| Formula | Symmetry | Case | Method | Remark | Computed direct band gap [eV] | experiment |
|---|---|---|---|---|---|---|
| tetragonal La$_2$PbS$_4$ | #122 | -1.6% biaxial strain in the (110) plane | GGA-PBEsol | - | 2.210 | - |
| 2H-GaS | - | -0.75% biaxial strain in the (0001) plane | LDA | - | 1.764 | unstrained GaS (P63/mmc): smallest direct gap 2.79 eV (powder, diffuse reflectance) |
| trigonal AlBNP | #156 | - | GW (G₀W₀@PBE) | - | 2.339 | - |
| cubic LaAlO$_3$ | - | - | PBE+D3 | - | 3.619 | LaAlO3 (perovskite, R-3c): band gap 5.6 eV |
| orthorhombic SnGeSeTe | #26 | - | HSE03 | - | 0.911 | - |
| trigonal Ba$_2$OSe | #156 | - | HSE | - | 3.090 | - |
| SnSi7 | P3m1 | +2% biaxial strain in the (0001) plane | GFN1-xTB (tight binding) | doubtful: the gap is so narrow that the bands may be crossed or inverted | 0.297 | - |
| orthorhombic Mg$_2$PbSe$_2$S | #36 | - | HSE06@PBE | - | 3.090 | - |
| monoclinic AlScTa$_2$O$_8$ | #3 | +3% uniaxial strain along [001] | HSE | - | 5.249 | - |
| rhombohedral CaNS$_3$ | #148 | on the lattice of CaNSe3 | HSE06+D3(BJ)-ATM | - | 0.681 | - |
| HgP4 | P21/c | - | LDA | - | 0.322 | - |
| MgGeN2 | R-3m | - | HSE06@PBE | - | 4.110 | MgGeN2 (Pna21): band gap 4.28 eV (film, optical transmittance) |